Calculations on the (0 1 0) facet of Zn$_2$SO [#8] (10.4 Å film) with DFT (PBEsol) yield an electron affinity of 4.2 eV. Calculations on Se substituting for S in a sheet of MoSTe (1 in 12) with DFT (PBE) (remark: doubtful) yield an electron affinity of 3.4 eV. With RPBE, we obtain for the (1 1 1) facet of carbon (C) [#227] (12.3 Å film, hydrogen-capped) an electron affinity of 0.9 eV. In experiments on ZnTe (F-43m), the electron affinity is 3.5 eV (300 K). Calculations on the (10$\bar{1}$0) facet of wurtzite zinc telluride (14.8 Å film) with PBE0@PBE yield an electron affinity of 2.8 eV. With hybrid DFT (HSE06), we obtain for a 2D sheet of BiSbTe$_3$ [#160] (3 layers) (remark: doubtful) an electron affinity of 4.5 eV. When CuInSe2 (chalcopyrite, I-42d) is measured, the electron affinity is 4.6 eV (p-type). Calculations on the (1 1 0) facet of α-copper indium selenide (6.2 Å film) with PBEsol+D3(BJ) yield an electron affinity of 4.4 eV. With DFT (PBEsol), we obtain for the (11-20) surface of Zn2STe [R3m] (6.1 Å film) an electron affinity of 3.8 eV. Calculations on the (1 1 0) facet of Ca$_3$BN$_3$ [#123] (7.6 Å film) with DFT (PBE) yield an electron affinity of 2.1 eV. Measurements on the (110) surface of ZnS (F-43m) find an electron affinity of 3.8 eV ((110) face, photoemission ionisation energy minus band gap). With HSE06@PBE, we obtain for the (1 1 0) facet of zinc-blende ZnS (5.8 Å film) an electron affinity of 3.3 eV. With DFT-LDA, we obtain for the (010) surface of Ge5Si [Imm2] (6.0 Å film, hydrogen-capped) an electron affinity of 3.5 eV. As measured, AlN (wurtzite, P63mc) has an electron affinity of 1.9 eV (298 K). With HSE06@PBE, we obtain for the (1 1 0) facet of 3C-aluminium nitride (4.6 Å film) an electron affinity of 3.2 eV. Calculations on the (11$\bar{2}$0) facet of ordered GaP$_{0.2}$As$_{0.4}$Sb$_{0.4}$ [#160] (6.2 Å film) with DFT (PBEsol) yield an electron affinity of 4.8 eV. With DFT (PBEsol), we obtain for the (0 1 0) facet of ordered HgS$_{0.5}$Se$_{0.5}$ [#8] (4.3 Å film) an electron affinity of 4.1 eV. With DFT (PBEsol), we obtain for a 2D sheet of moly disulfide (MoS$_2$) an electron affinity of 4.2 eV. Calculations on the (0 0 1) facet of cubic rubidium tetrahydridoborate [#216] (17.4 Å film) with DFT (PBEsol) yield an electron affinity of 0.8 eV. With DFT (PBE), we obtain for the (11$\bar{2}$0) facet of ordered Cd$_{0.5}$Zn$_{0.5}$S$_{0.5}$Se$_{0.5}$ [#156] (6.1 Å film) an electron affinity of 3.9 eV.